Formula; Symmetry; Case; Functional; Remark; Result; measured
cubic PdSe₂; -; +1.6% (111) biaxial strain; r²SCAN+rVV10; -; DOS within ~0.4 eV of EF 0.553 states/eV per atom; -
orthorhombic Au₂O₃; Fdd2; ε_[001] = +2.4%, uniaxial; CHGNet 0.3.0 (machine-learned potential); -; V/N 14.4 Å³ per atom; unstrained Au2O3 (Fdd2): volume = 12.95 Å³/atom (diffraction)
MgPbSSe; P3m1; -; LDA; -; single-crystal elastic constant C44 -18.16 GPa; -
hexagonal close-packed Sn; -; -; optB88-vdW; doubtful; ⟨vF⟩ 11.59 10⁵ m/s; -
Rb5AgTe3; P-62m; at 1 GPa; GLLB-SC; -; effective mass of electrons 0.36 m₀; -
trigonal Mo₃W₂TaC₆; P3m1; +1.5% (0001) biaxial strain; r²SCAN; -; V/N 10.8 Å³ per atom; -
monoclinic Co₂RhRu; P2/m; -; PBEsol; -; formation energy per atom 0.35 eV/atom; -
trigonal SnSbBr; P3m1; -; LDA; without LO-TO splitting; highest optical phonon frequency at Γ 171 cm-1; -
tetragonal TiSrO₃; I4/mcm; -; r²SCAN; -; ΔE relative to P63/mmc -46.70 meV/atom; -
AuAgSn2In2; P-6m2; -; PET-OMat-S (machine-learned potential); -; formation energy per atom 0.00 eV/atom; -
cubic PtK₂Br₆; -; -; LDA; -; calculated minimum direct energy gap 0.942 eV; -
TaMoRu3Co3; P4mm; -; SCAN; -; DOS within ~0.2 eV of EF 0.732 states/eV per atom; -
tetragonal In₅P₂Sb₃; I4̄m2; -; SevenNet-0 (machine-learned potential); -; softest optical mode frequency at q = 0 (negative if unstable) 30.08 cm-1; -
rhombohedral YSc₄N₅; R3̄m; -; PBE; -; formation energy per atom -1.85 eV/atom; -
W4S3Se4Te; Cm; +1.6% uniaxial strain along [010]; r²SCAN+D3(BJ); -; calculated bandgap 0.85 eV; -
monoclinic Sn₃Ni₃Sb; Cm; +1% (100) biaxial strain; PBE; -; V/N 18.6 Å³ per atom; -
rhombohedral Mn₂Sr₃O₈; R3̄m; -; PBEsol; -; V/N 13.5 Å³ per atom; -
cristobalite-type BPO₄; -; ε_[100] = +0.5%, uniaxial; r²SCAN+D4; -; V/N 10.4 Å³ per atom; unstrained BPO4 (I-4): volume = 10.38 Å³/atom (diffraction)
RuNi; R-3m; +2% biaxial strain in the (0001) plane; SevenNet-0 (machine-learned potential); -; "strain energy Es 14.18 meV/atom; average in-plane stress (tensile positive) 8.759 GPa"; -
rhombohedral LuYO₃; R32; -; PBEsol; -; formation energy per atom -3.62 eV/atom; -
8H-SiC; P6₃mc; ε_[0001] = -1.5%, uniaxial; GFN1-xTB (tight binding); -; effective mass of electrons 0.54 m₀; unstrained SiC (α, wurtzite, P63mc): electron mass = 0.6 m_e
trigonal ZnMnTe₂; P3̄m1; -; r²SCAN; not the ground state; total magnetic moment per atom 1.24 μ_B/atom; -
rhombohedral Ga₂InYN₄; R3m; -; optB88-vdW; -; effective mass of electrons 0.25 m₀; -
W3MoSe4Te4; Cm; -; MACE-MPA-0+D3(BJ) (machine-learned potential); -; formation energy per atom -0.36 eV/atom; -